First-principles data

In the lab, Cu2ZnSnSe4 (I-4) shows a band gap of 1.05 eV (single crystal, electrolyte electroreflectance). Within HSE, stannite copper zinc tin selenide is found to have a calculated bandgap of 0.6 eV.

When unstrained MoS4W (alloy, P63/mmc) is measured, the band gap is 1.4 eV (photoluminescence at ambient conditions). Within HSE06+D3(BJ), MoS$_4$W (P-6m2) (+3% biaxial strain in the (0001) plane) is found to have a calculated bandgap of 0.7 eV.

InAl5P3N3 (P3m1) was studied in HISS, where its calculated bandgap equals 0.6 eV.

Within MS-B86bl, AlB$_8$Cd$_3$ (P6/mmm) is found to have a calculated bandgap of 0.0 eV.

Within HSE, S$_2$Sc$_2$Te (Immm) (+1.5% biaxial strain in the (100) plane) is found to have a calculated bandgap of 1.5 eV.

AuCdNi$_2$ (P4/mmm) (+0.5% uniaxial strain along [100]) was studied in DFT-LDA, where its calculated bandgap equals 0.0 eV.

Within HSE, MgTiRhGa (F-43m) is found to have a calculated bandgap of 1.1 eV.

In experiments on unstrained NiAl3 (Pnma), the band gap is 0 eV (metallic, no gap). Within HSE, nickel trialuminide (NiAl$_3$) (C2/m) (+2% uniaxial strain along [100]) (remark: doubtful: it relaxed to a cell whose proportions differ from the given one's by over 8%) is found to have a calculated bandgap of 0.0 eV.

Within revPBE0, AsGe$_2$Hg$_2$P$_3$ (C2) is found to have a calculated bandgap of 1.1 eV.

AgAlMg$_2$Se$_4$ (I-42m) (+2.4% biaxial strain in the (001) plane, other dimensions held) was studied in HSE, where its calculated bandgap equals 2.6 eV.

BiF$_6$NO$_2$ (Cmmm) was studied in DFT-LDA, where its calculated bandgap equals 3.0 eV.

Within HSE, C$_2$GeSi$_7$ (R3m) (at 2 GPa) is found to have a calculated bandgap of 0.0 eV.

CoMo$_3$Rh$_2$ (P-6m2) was studied in DFT-LDA, where its calculated bandgap equals 0.0 eV.

Within HSE, PbSb$_4$SnZn$_2$ (I-4) (at 3 GPa) (remark: doubtful) is found to have a calculated bandgap of 0.2 eV.

AsIrTe (P2$_1$3) was studied in LAK, where its calculated bandgap equals 1.3 eV.

As measured, Ga3Sc (Pm-3m) has a band gap of 0 eV (a metal, no gap). Within r²SCAN+SOC, Ga$_3$Sc (Fm-3m) is found to have a calculated bandgap of 0.0 eV.